r2SCAN predicts that β-strontium cyanamide has a softest optical mode frequency at q = 0 (negative if unstable) of 207.0 cm⁻¹.
PET-OMat-S (machine-learned potential) gives CoPtNi$_{2}$Si$_{4}$ (Pm) a G$_{VRH}$ of 72.77 GPa, a Young's modulus E in the Hill approximation of 191.6 GPa, a Poisson's ratio (Hill) of 0.316, an aggregate compressional wave velocity V$_{P}$ of 5.894 km s⁻¹, a polycrystalline transverse sound velocity of 3.055 km s⁻¹ and an elastic-constant Debye temperature T$_{D}$ of 434.3 K.
vdW-DF-cx gives W$_{3}$MoS$_{8}$ (P$\bar{6}$m2) (shear strain of +2.4% between the [0001] and [11$\bar{2}$0] directions) a calculated band gap of 0.84 eV. Experiment gives Mo0.25W0.75S2 (alloy, P63/mmc) a band gap of 2.27 eV (1 layer, 300 K, scanning tunnelling spectroscopy).
PBE predicts that Ga3AlN4 (Cm) (+3% biaxial strain in the (100) plane) has a conduction-band effective mass of 0.17 m0.